Within r²SCAN+rVV10, cubic perovskite caesium magnesium chloride (Pm-3m, cubic) is found to have a computed band gap of 5.0 eV. Experimentally, CsMgCl3 (P63/mmc) has a band gap of 8.5 eV.
Within DFT-r2SCAN, tetragonal LaOF (P4/nmm) is found to have a density of 5.97 g/cm³, an energy above competing phases of -58 meV/atom and a cohesive energy of 6.71 eV/atom. Experimentally, LaOF (CaF2 type, Fm-3m) has a density of 6 g/cm³ (X-ray density from lattice constants, X-ray diffraction).
Within DFT-r2SCAN, the palladium copper hydride PdCu2H2 (I4/mmm, tetragonal) is found to have a volume of 9 Å³ per atom.
CrSb2S4Br (C2/m, monoclinic) was studied in r²SCAN+rVV10, where its density-of-states mass of the electrons equals 2.32 mₑ, its electron mass in the lightest direction equals 1.15 mₑ, its electron mass in the heaviest direction equals 2.28 mₑ, its electrons' distance to the next band at their edge equals 0.43 eV, its density-of-states mass of the holes equals 0.91 mₑ and its hole mass in the lightest direction equals 0.40 mₑ.